Computed values

Within MS2, YAlO3 (Pnma) is found to have a second-order elastic constant C33 of 382 GPa, a second-order elastic constant C44 of 144 GPa and a second-order elastic constant C66 of 166 GPa.
Au (Fm-3m) was studied in BEEF-vdW, where its second-order elastic constant C33 equals 128 GPa, its second-order elastic constant C44 equals 25.0 GPa and its second-order elastic constant C66 equals 25.0 GPa. As measured, it has a C44 of 42 GPa (fcc).
Within vdW-DF2, NaMgF3 (Pnma) is found to have a second-order elastic constant C33 of 121 GPa, a second-order elastic constant C44 of 38.0 GPa and a second-order elastic constant C66 of 42.6 GPa.
BaMnF4 (No. 36) was studied in revPBE+D3, where its second-order elastic constant C33 equals 64.7 GPa, its second-order elastic constant C44 equals 14.3 GPa and its second-order elastic constant C66 equals 19.4 GPa.
Within LAK, ZrGeO4 (I41/a) is found to have a second-order elastic constant C33 of 292 GPa, a second-order elastic constant C44 of 70.4 GPa and a second-order elastic constant C66 of 110 GPa.
SrIn2As2 (No. 194) was studied in r2SCAN+D4, where its second-order elastic constant C33 equals 97.1 GPa, its second-order elastic constant C44 equals 31.2 GPa and its second-order elastic constant C66 equals 35.0 GPa.
RuO2 (Pa-3) was studied in BLYP, where its second-order elastic constant C33 equals 429 GPa, its second-order elastic constant C44 equals 149 GPa and its second-order elastic constant C66 equals 149 GPa. When RuO2 (Pa-3) is measured, the C44 is 144 GPa (Brillouin scattering).
Within LDA, cubic NbN is found to have a second-order elastic constant C33 of 783 GPa, a second-order elastic constant C44 of 82.5 GPa and a second-order elastic constant C66 of 82.5 GPa. Experiment gives it a C44 of 117 GPa (295 K, neutron scattering).
dolomite CaMg(CO3)2 (R-3) was studied in BEEF-vdW, where its second-order elastic constant C33 equals 105 GPa, its second-order elastic constant C44 equals 36.7 GPa and its second-order elastic constant C66 equals 63.4 GPa. In the lab, it shows a C33 of 112.8 GPa (ultrasonic) and a C44 of 39.8 GPa (ultrasonic).
ZnSe was studied in HSE06+D3, where its second-order elastic constant C33 equals 92.9 GPa, its second-order elastic constant C44 equals 41.8 GPa and its second-order elastic constant C66 equals 41.8 GPa. In experiments on it, the C44 is 44.05 GPa (cubic, single crystal, 298 K).
Within AM05, Hf2SnC MAX phase is found to have a second-order elastic constant C33 of 265 GPa, a second-order elastic constant C44 of 108 GPa and a second-order elastic constant C66 of 97.3 GPa.
Within PBEsol, Cr2AlC MAX phase (P63/mmc) is found to have a second-order elastic constant C33 of 384 GPa, a second-order elastic constant C44 of 148 GPa and a second-order elastic constant C66 of 152 GPa.
Within BEEF-vdW, CaTiSiO5 (C2/c) is found to have a second-order elastic constant C33 of 235 GPa, a second-order elastic constant C44 of 53.0 GPa and a second-order elastic constant C66 of 68.7 GPa.
Within LDA, Cr2O3 (No. 167) is found to have a second-order elastic constant C33 of 396 GPa, a second-order elastic constant C44 of 172 GPa and a second-order elastic constant C66 of 64.3 GPa. In the lab, Cr2O3 (R-3c) shows a C33 of 362 GPa (eskolaite, 298 K) and a C44 of 159 GPa (single crystal).
Within r2SCAN+D3, MgO is found to have a second-order elastic constant C33 of 329 GPa, a second-order elastic constant C44 of 159 GPa and a second-order elastic constant C66 of 159 GPa. When it is measured, the C44 is 154 GPa (rock-salt).
Within MS2, CuAu-type NbIr is found to have a second-order elastic constant C33 of 482 GPa, a second-order elastic constant C44 of 145 GPa and a second-order elastic constant C66 of 52.0 GPa.